Q: What does r2SCAN+SOC give for TaW2SiGe5 in Cm, No. 8 (remark: doubtful: it includes the strain energy of another functional's geometry)?
A: The formation energy is 0.00 eV/atom.

Q: What does PBE give for TaTiMoP3 (tantalum titanium molybdenum phosphide) in P3m1, No. 156 (remark: doubtful: it includes the strain energy of another functional's geometry)?
A: The formation energy is -0.90 eV/atom.

Task: estimate the r2SCAN+rVV10 result for intermetallic TmFe2In in Fm-3m, No. 225 (remark: doubtful).
Answer: formation energy 0.23 eV/atom

Q: What does PBE give for Ir3NiSi4 (iridium nickel silicide) in R3, No. 146?
A: The formation energy is -0.54 eV/atom.

Task: estimate the PBEsol result for SrLaFeTiO6 in F-43m, No. 216 (remark: doubtful).
Answer: formation energy -2.87 eV/atom

Task: estimate the PBEsol result for PbMg4SeTe4 in R3m, No. 160.
Answer: formation energy -0.73 eV/atom

Task: estimate the PBE+D3 result for zinc germanium nitride (ZnGeN2) in R3m, No. 160 (remark: doubtful: it includes the strain energy of another functional's geometry).
Answer: formation energy -0.10 eV/atom

Task: estimate the LDA result for IrNiGeSi in Pm (remark: doubtful: it includes the strain energy of another functional's geometry).
Answer: formation energy -0.51 eV/atom

Q: What does PBEsol give for PdNi3Si4 (palladium nickel silicide) in Amm2, No. 38?
A: The formation energy is -0.54 eV/atom.

Task: estimate the PBE+SOC result for GeSi2C2Sn in Imm2, No. 44 (remark: doubtful: it includes the strain energy of another functional's geometry).
Answer: formation energy 0.22 eV/atom

Q: What does PBE give for LaCo2As2 in I4/mmm (remark: doubtful: it includes the strain energy of another functional's geometry)?
A: The formation energy is -0.75 eV/atom.

Task: estimate the PBEsol result for Zn6S2Se3Te in P3m1, No. 156.
Answer: formation energy -0.63 eV/atom

Q: What does PBE give for Ge3Sn in P-4m2, No. 115?
A: The formation energy is 0.04 eV/atom.

Task: estimate the LAK result for GeSnO4 in P321, No. 150 (remark: doubtful: it includes the strain energy of another functional's geometry).
Answer: formation energy -1.64 eV/atom

Task: estimate the PBE result for Ba2SrHf3O9 in P4/mmm.
Answer: formation energy -3.38 eV/atom

Q: What does MACE-MPA-0 (machine-learned potential) give for intermetallic YAg2 in P6/mmm, No. 191?
A: The formation energy is -0.28 eV/atom.
As measured, YAg2 (I4/mmm) has a formation enthalpy of -79.8 kJ/mol (high-temperature direct synthesis calorimetry).

Task: estimate the AM05 result for Pb4SSe2Te in Pm, No. 6 (remark: doubtful: it includes the strain energy of another functional's geometry).
Answer: formation energy -0.38 eV/atom

Q: What does PBE give for CrMoO6 (chromium molybdenum oxide) in P4/mmm, No. 123?
A: The formation energy is -1.53 eV/atom.

Task: estimate the PBE result for Li2Au2Sn2Sb3As in Fmm2, No. 42.
Answer: formation energy -0.21 eV/atom

Task: estimate the AM05 result for SRO (SrRuO3) in I4/mcm, No. 140 (remark: doubtful: it includes the strain energy of another functional's geometry).
Answer: formation energy -1.90 eV/atom

Task: estimate the PET-OMat-S (machine-learned potential) result for ReRu2Si in Fm-3m.
Answer: formation energy 0.17 eV/atom

Task: estimate the r²SCAN result for Ta3Hf3C2N in P3, No. 143.
Answer: formation energy -0.85 eV/atom

Task: estimate the RPBE result for Y2Ru2GeSi in Pmn21 (remark: doubtful: it includes the strain energy of another functional's geometry).
Answer: formation energy -0.74 eV/atom

Task: estimate the MACE-MPA-0 (machine-learned potential) result for Sr2ZrTiO6 (strontium zirconium titanium oxide) in Pmm2, No. 25.
Answer: formation energy -3.31 eV/atom

Q: What does PBE+U give for LiCr4Mn3O12 (lithium chromium manganese oxide) in Im-3, No. 204?
A: The formation energy is -2.10 eV/atom.

Q: What does LDA give for a two-dimensional (2D) nanosheet of GeInSbTe4 (remark: doubtful: it includes the strain energy of another functional's geometry)?
A: The formation energy is -0.11 eV/atom.

Task: estimate the MACE-MPA-0 (machine-learned potential) result for Ga5PAs4 in I-4m2, No. 119.
Answer: formation energy -0.36 eV/atom

Q: What does SevenNet-0 (machine-learned potential) give for PbTi2NbO6 (lead titanium niobium oxide) in R32, No. 155?
A: The formation energy is -2.25 eV/atom.

Q: What does WC give for intermetallic AuInSn2 in P-3m1, No. 164?
A: The formation energy is -0.06 eV/atom.

Q: What does LDA give for Ge2N2O in Cmc21, No. 36 (remark: doubtful: it includes the strain energy of another functional's geometry)?
A: The formation energy is -0.88 eV/atom.

Task: estimate the PBE+U result for Sr3CoV2O9 (strontium cobalt vanadium oxide) in P-3m1, No. 164.
Answer: formation energy -2.71 eV/atom

Q: What does PET-OMAD-S (machine-learned potential) give for Cd3S2Se in P-3m1?
A: The formation energy is -0.52 eV/atom.